[rev-vdW-DF2] HgSe2Sn in P-6m2, hexagonal: volume = 33.4 Å³/atom
[DFT (PBEsol)] antifluorite Cu2S: volume = 13.7 Å³/atom [experimental value: Cu2S (P43212): volume 15.02 Å³/atom (diffraction)]
[PET-OMAD-S (machine-learned potential)] Pd3Cd3Sb2 in Pm: volume = 19.2 Å³/atom
[DFT (PBE)] SiSn in I-4m2, tetragonal: volume = 22.4 Å³/atom
[DFT (PBEsol)] Se4SnTi in Cmmm, orthorhombic: volume = 24.6 Å³/atom
[DFT (LDA)] delta-NW in P-6m2, hexagonal: volume = 9.9 Å³/atom [experimental value: volume 10.23 Å³/atom (diffraction)]
[DFT (PBE)] AuPtSn8 in C222, orthorhombic: volume = 25.6 Å³/atom
[PET-MAD-S 1.6 (machine-learned potential)] Hg3Pb3Se2Te4 in P3m1, trigonal: volume = 38.9 Å³/atom
[GFN1-xTB (tight binding)] β-N4Si3 in P6_3/m, hexagonal, +2.4% uniaxial strain parallel to [1-100]: volume = 11.4 Å³/atom [experimental value: unstrained N4Si3 (P63/m): volume 10.39 Å³/atom (150 K, diffraction)]
[PET-MAD-S 1.6 (machine-learned potential)] stannite-type Cu2Se4SnZn, +0.8% biaxial strain parallel to (001): volume = 23.3 Å³/atom [experimental value: unstrained Cu2Se4SnZn (I-42m): volume 22.93 Å³/atom (diffraction)]
[DFT (PBE)] NbMnP in Pnma: volume = 13.1 Å³/atom
[MACE-MPA-0 (machine-learned potential)] Co3RuSi4 in R3, rhombohedral, -1% biaxial strain parallel to (0001): volume = 11.3 Å³/atom
[PET-OMat-S (machine-learned potential)] Co2FeMnNi2Pt2 in P4/mmm, tetragonal, -1.2% biaxial strain parallel to (001): volume = 12.4 Å³/atom
[PBE+D3(BJ)] Ca2P in R-3m: volume = 32.8 Å³/atom
[DFT (r2SCAN)] PbSi4Ge5 in I-4m2, +2% biaxial strain in the (001) plane: volume = 23.6 Å³/atom
[DFT (PBEsol)] C4HfY in Pmmm, orthorhombic, +1% biaxial strain parallel to (001): volume = 10.3 Å³/atom